First-principles data

| Formula | Symmetry | Case | Method | Result | experiment |
|---|---|---|---|---|---|
| copper dialuminide | Fm$\bar{3}$m, #225 | in the unit cell of PtAl$_{2}$ | EAM (force field) | minimum optical phonon frequency ω$_{min}$ at the Γ point (imaginary modes negative) 227.2 cm⁻¹ | - |
| LiH | Fm-3m | -1% uniaxial strain along [111] | DFT-LDA | minimum optical phonon frequency ω$_{min}$ at the Γ point (imaginary modes negative) 661.9 cm⁻¹; relative permittivity ε$_{r}$ (electronic contribution, averaged over directions) 5.031 | unstrained LiH (Fm-3m): electronic permittivity = 3.61 |
| MnNi$_{6}$Pt | P4/mmm, #123 | - | MACE-MPA-0 (machine-learned potential) | minimum optical phonon frequency ω$_{min}$ at the Γ point (imaginary modes negative) 114.6 cm⁻¹ | - |
| Ga$_{2}$AlSb$_{2}$As | P3m1, #156 | - | PET-OMAD-S (machine-learned potential) | minimum optical phonon frequency ω$_{min}$ at the Γ point (imaginary modes negative) 29.99 cm⁻¹ | - |
| RuCuBC | Amm2, #38 | - | PET-OMat-S (machine-learned potential) | minimum optical phonon frequency ω$_{min}$ at the Γ point (imaginary modes negative) 138.7 cm⁻¹ | - |
| hcp cadmium | P6$_{3}$/mmc, #194 | uniaxial [11$\bar{2}$0] strain of +1.5% | DFT (PBEsol) | minimum optical phonon frequency ω$_{min}$ at the Γ point (imaginary modes negative) 40.36 cm⁻¹ | - |
| SnSi$_{2}$O$_{6}$ | C2/c, #15 | biaxially strained by +0.5% in the (100) plane | DFT (PBEsol) | minimum optical phonon frequency ω$_{min}$ at the Γ point (imaginary modes negative) 120.6 cm⁻¹; relative permittivity ε$_{r}$ (electronic contribution, averaged over directions) 3.100; polarization-averaged long-wavelength refractive index 1.761 | - |
| CaMg$_{2}$Bi$_{2}$ | P$\bar{3}$m1, #164 | uniaxial [0001] strain of +3% | DFT-LDA | minimum optical phonon frequency ω$_{min}$ at the Γ point (imaginary modes negative) 59.77 cm⁻¹ | - |
| Ga6PAs2Sb3 | P3m1 | on the lattice of In6PAs2Sb3 | PET-OMat-S (machine-learned potential) | minimum optical phonon frequency ω$_{min}$ at the Γ point (imaginary modes negative) 30.86 cm⁻¹ | - |
| Cu$_{2}$SeTe | P$\bar{6}$m2, #187 | +1.6% uniaxial deformation along [0001], cell otherwise fixed | DFT-LDA | minimum optical phonon frequency ω$_{min}$ at the Γ point (imaginary modes negative) 95.61 cm⁻¹ | - |
| GaAlSb2 | R3m | +1% biaxial strain in the (0001) plane | DFT (PBE) | minimum optical phonon frequency ω$_{min}$ at the Γ point (imaginary modes negative) 45.79 cm⁻¹ | - |
| wurtzite indium antimonide | - | - | DFT (PBE) | minimum optical phonon frequency ω$_{min}$ at the Γ point (imaginary modes negative) 25.55 cm⁻¹ | - |
| ZrNbSiGe | Pmm2 | - | PET-OMAD-S (machine-learned potential) | minimum optical phonon frequency ω$_{min}$ at the Γ point (imaginary modes negative) 55.66 cm⁻¹ | - |
| NiAl$_{2}$ | I4/mmm, #139 | sheared by +2.25% between the [001] and [100] axes | DFT (PBEsol) | minimum optical phonon frequency ω$_{min}$ at the Γ point (imaginary modes negative) 194.5 cm⁻¹ | - |
| Hf$_{2}$TiO$_{6}$ | Immm, #71 | - | SevenNet-l3i5 (machine-learned potential) | minimum optical phonon frequency ω$_{min}$ at the Γ point (imaginary modes negative) -135.1 cm⁻¹ | - |
| Ga4SnSiO10 | Amm2 | - | DFT (PBEsol) | minimum optical phonon frequency ω$_{min}$ at the Γ point (imaginary modes negative) 86.35 cm⁻¹ | - |
| silicon carbide | Amm2, #38 | biaxially strained by +2% in the (001) plane | PET-OMAD-S (machine-learned potential) | minimum optical phonon frequency ω$_{min}$ at the Γ point (imaginary modes negative) 176.0 cm⁻¹ | - |
| Tl2As2TiS6 | P-3 | - | PET-MAD-S 1.6 (machine-learned potential) | minimum optical phonon frequency ω$_{min}$ at the Γ point (imaginary modes negative) 35.63 cm⁻¹ | - |
| Ag2Sn2C3 | R3m | - | SevenNet-l3i5 (machine-learned potential) | minimum optical phonon frequency ω$_{min}$ at the Γ point (imaginary modes negative) -42.56 cm⁻¹ | - |
| spinel hafnium(IV) nitride | - | - | DFT (PBEsol) | minimum optical phonon frequency ω$_{min}$ at the Γ point (imaginary modes negative) 66.93 cm⁻¹; signed birefringence (n$_{ε}$ − n$_{ω}$) 0.000 | - |
| SrCdZnAs$_{2}$ | P3m1, #156 | biaxially strained by +3% in the (0001) plane | SevenNet-l3i5 (machine-learned potential) | minimum optical phonon frequency ω$_{min}$ at the Γ point (imaginary modes negative) 58.71 cm⁻¹ | - |
| Ga2PAs | P-4m2 | +1.5% shear strain between [110] and [001] | DFT (PBE) | minimum optical phonon frequency ω$_{min}$ at the Γ point (imaginary modes negative) 70.01 cm⁻¹ | - |
| In3GaSe3S | - | sheet, -1.5% biaxial strain in its plane | r2SCAN meta-GGA | minimum optical phonon frequency ω$_{min}$ at the Γ point (imaginary modes negative) 44.08 cm⁻¹ | - |
| Ba2H3NO6 | P-62m | +3.6% biaxial strain in the (0001) plane | DFT (PBEsol) | minimum optical phonon frequency ω$_{min}$ at the Γ point (imaginary modes negative) -35.81 cm⁻¹; relative permittivity ε$_{r}$ (electronic contribution, averaged over directions) 2.895; polarization-averaged long-wavelength refractive index 1.701; signed birefringence (n$_{ε}$ − n$_{ω}$) -0.054 | unstrained Ba2H3NO6 (P-62m): size of the birefringence = 0.08 (at 589.6 nm, retardation in a polarizing microscope) |